With DFT (PBEsol), we obtain for a (11$\bar{2}$0)-oriented Ga$_2$RuCa surface in No. 166 (6.3 Å film) a work function of 3.99 eV.

Calculations on a (0001)-oriented AuPt$_2$Te$_3$ surface in No. 164 (10.2 Å film) with SOGGA yield a work function of 4.83 eV.

With hybrid DFT (HSE06), we obtain for the (110) surface of Co5GeSi4 in P4/m (13.6 Å film) a work function of 4.64 eV.

Calculations on a (010)-oriented GaS surface in No. 58 (9.3 Å film) with DFT (r2SCAN) yield a work function of 4.84 eV. Measurements on GaS (P63/mmc) find a work function of 5.8 eV (ultraviolet photoemission in ultrahigh vacuum).

Calculations on a (110)-oriented ScY$_2$Mg surface in No. 99 (12.4 Å film) with DFT (r2SCAN) yield a work function of 3.18 eV.

Calculations on a (100)-oriented IrRuLaB$_2$ surface in No. 119 (7.8 Å film) with SG4 yield a work function of 4.04 eV.

Calculations on a (110)-oriented Pt$_5$Ta surface in No. 12 (14.1 Å film) with DFT (r2SCAN) yield a work function of 5.34 eV.

With r²SCAN+SOC, we obtain for a (010)-oriented RuTaSi surface in No. 11 (5.6 Å film) a work function of 4.61 eV.